1. Pb3Sn2S2Se3 (No. 160): TASK theoretical width of the largest electronic gap close to E_F 0.837 eV, theoretical gap between the highest occupied and lowest unoccupied levels 0.837 eV
2. MgZnO2 (No. 115), V_Mg (q = 0), 32-atom cell: PBEsol+D3 theoretical width of the largest electronic gap close to E_F 1.553 eV, theoretical gap between the highest occupied and lowest unoccupied levels 0.000 eV; vs experiment: MgZnO2 (alloy, P63mc): band gap = 4.5 eV (film)